* Ti2Pd3 (space group Cmcm, No. 63), (001) surface plane, 6.8 Å thick: DFT-PBE vacuum work function 3.99 eV
* TaWMo (space group Amm2), (010) surface, 4.5 Å film: DFT-r2SCAN vacuum work function 4.61 eV
* TaReSi4 (space group C2/m), (100) surface, 7.9 Å film: vdW-DF2 vacuum work function 4.98 eV
* InGa (space group Pm-3m), (110) surface, 15.0 Å film: DFT-r2SCAN vacuum work function 4.11 eV
* PbSiAs2 (space group R3m), sheet, 3 layers: PBE+D3(BJ) (remark: doubtful) vacuum work function 3.58 eV
* Cu3Au-type TaIr3, (111) surface plane, 9.1 Å thick: DFT-PBE vacuum work function 5.24 eV
* VSe2 (space group P-3m1), sheet, 2 layers: r2SCAN+D3(BJ) vacuum work function 5.18 eV; vs observed: VSe2 (P-3m1): work function = 5 eV (film, 1 layer, 300 K, synchrotron photoemission)
* GeBi2Te4 (space group R3m, No. 160), two-dimensional structure, 2-layer stack: rev-vdW-DF2 (remark: doubtful) vacuum work function 5.44 eV
* MnNi2Ge2 (space group Cmcm, No. 63), (001) surface plane, 14.4 Å thick: DFT-r2SCAN (remark: doubtful) vacuum work function 4.73 eV
* CoPtSi2, (010) film, about 12 Å thick (on the ordered crystal's own axes), with Ir for the outermost Pt: DFT-r2SCAN vacuum work function 4.86 eV
* ScZr2C3 (space group I4/mmm), (001) surface, 13.8 Å film: rev-vdW-DF2 vacuum work function 4.62 eV
* WSe2, Nb_W in a sheet, 25% Nb-doped: r2SCAN+D3(BJ)-ATM vacuum work function 5.44 eV
* WVS4 (space group C2/m, No. 12), two-dimensional structure, 2-layer stack: optB88-vdW vacuum work function 6.12 eV
* hexagonal WSi2, (0001) surface plane, 4.4 Å thick: DFT-r2SCAN vacuum work function 4.37 eV; vs observed: WSi2 (I4/mmm): work function = 4.7 eV (approximate mid-value of reported values)
* CrSiTe3, neutral Si_Cr in a sheet, calculated in a cell of 30 atoms: LDA+U vacuum work function 4.83 eV
* Ni3Te2 (space group P21/m, No. 11), (010) surface plane, 5.7 Å thick: DFT-r2SCAN vacuum work function 4.71 eV